According to r2SCAN+rVV10, Mg1 O1 (110) (F-43m, No. 216) (8.0 Å film) has an electron affinity of 2.30 eV. Experimentally, Mg1 O1 (Fm-3m) has an electron affinity of 1 eV.
According to r2SCAN, body-centered cubic K (001) (15.6 Å film) (remark: doubtful: the k-mesh, or the interpolation on it, may be too coarse) has a density of states within about 0.2 eV of the Fermi level of 0.908 states/eV per atom.
At the LDA+U level, the (100) surface of Bi2NbVO8 (I-4m2) (3.7 Å film) shows an electron affinity of 4.07 eV.
At the r2SCAN level, N substituting for S in V5S4 (I4/m) (1 in 12) shows a substitution energy of 1.10 eV.
According to PBEsol, the (010) surface of PdIn2 (I4/mmm) (5.5 Å film) has a work function of 4.28 eV.
According to PBE, the neutral point defect V_Zn (next to 1 Se and 3 Te) in Se1 Te1 Zn2 (P3m1, No. 156) (36-atom cell, from the pure elements) (remark: doubtful) has a formation energy of 2.05 eV.
At the r2SCAN level, Hf1 O4 Ti1 (001) (P2/c, No. 13) (5.1 Å film) shows a computed smallest direct gap of 3.331 eV.
At the vdW-DF-cx level, Al3InN4 (Cm) shows a computed band gap of 2.40 eV.
At the r2SCAN level, the neutral point defect Al_Ru in Al2 Ni1 Ru1 (P4/mmm, No. 123) (32-atom cell, from the pure elements) shows a formation energy of 1.43 eV.
At the optB88-vdW level, the (100) surface of SnCd2F6 (I4/mmm) (4.0 Å film) shows an electron affinity of 4.47 eV.
According to PBE, Ag1 Al3 (001) (P2/c, No. 13) (12.1 Å film) has a work function of 4.06 eV.
At the PET-OMat-S (machine-learned potential) level, Be6 Se5 Te1 (Cm, No. 8) shows a bulk modulus of 69 GPa.
At the PBEsol level, Ge1 Mg2 O6 Si1 (P1, No. 1) shows a density of 4.031 g/cm³, a mean distance to the nearest neighbour of 1.802 Å and a mean distance from Si to its 6 nearest neighbours of 1.851 Å.
According to PBE, a neutral Sr vacancy in BaSr2P2O8 (R-3m) (26-atom cell, from the pure elements) has a formation energy of 9.11 eV.
At the MACE-MPA-0 (machine-learned potential) level, O1 S1 Zn2 (P4/mmm, No. 123) shows a volume of 13.2 Å³ per atom.
According to HSEsol, cubic ZnTe (110) (13.1 Å film) has an electron affinity of 3.47 eV. Experimentally, ZnTe (F-43m) has an electron affinity of 3.5 eV (approximate value).
According to RPBE, a thin film exposing the (001) face of Si6 Ta2 W1 (about 13 Å thick ({0001} on the underlying hexagonal axes), with V for the outermost Ta) has a net magnetic moment of 0.11 μB per atom.
According to PBE+D3, the (11-20) surface of SnPbGe2 (P3m1) (8.9 Å film) has a surface energy of 0.62 J/m².
At the HSE06@PBE level, the (0001) surface of beta-Si3N4 (P63/m) (7.3 Å film) shows a computed smallest direct gap of 3.362 eV. Measurements on bulk Si3N4 (cubic spinel, Fd-3m) find a band gap of 4.8 eV (powder, soft X-ray absorption and emission spectroscopy).
According to PBE, Si2CN4 (Aea2) has a volume of 13.5 Å³ per atom.
At the vdW-DF-C09 level, the (100) surface of Ni2GaBi (Pmn21) (4.0 Å film) shows a work function of 4.27 eV.
According to LDA, cubic BAs (110) (10.2 Å film) has an ionization potential of 5.32 eV.
According to PBEsol, Ag2 Au3 Sr1 (Cmmm, No. 65) has a computed band gap of 0.00 eV.
At the PBE level, a thin film exposing the (100) face of Pt1 Ti1 (about 9 Å thick) shows a work function of 4.31 eV.
At the LDA level, Al1 Li1 Se2 (R-3m, No. 166) shows a lattice constant a of 3.636 Å and a lattice constant c of 18.72 Å.
At the r2SCAN level, La1 Pb2 Sn1 (P4/mmm, No. 123) (remark: doubtful: it includes the strain energy of another functional's geometry) shows an energy of mixing from LaSn3 and LaPb3 in the Pm-3m structure of 5.133 meV/atom.
According to LDA, Br1 Cl5 Cs2 Ti1 (I4mm, No. 107) has a density of 3.861 g/cm³, a mean distance to the nearest neighbour of 2.601 Å, a lattice constant a of 7.080 Å, a lattice constant c of 9.795 Å and a mean distance from Cl to its nearest neighbour of 2.320 Å.
According to MACE-MPA-0 (machine-learned potential), Al1 Ga1 In6 S1 Te7 (Cm, No. 8) has a bulk modulus of 19 GPa.
At the PBE level, wurtzite AlN (P6_3mc, No. 186) shows a formation energy of -1.54 eV per atom. In experiments on it, the formation enthalpy is -76.1 kcal/mol (298 K, dissociation pressure).
At the HSE06@PBE level, wurtzite CdTe (10-10) (4.0 Å film) shows a computed band gap of 2.47 eV. Experiment gives CdTe (P63mc) a band gap of 1.47 eV (film, UV-Vis absorption).
According to r2SCAN, Na1 Sb1 Zn1 (100) (P4/nmm, No. 129) (6.6 Å film) has a computed band gap of 0.28 eV.
According to optB86b-vdW, tetragonal CsO2 (100) (I4/mmm, No. 139) (8.9 Å film) has a work function of 3.68 eV.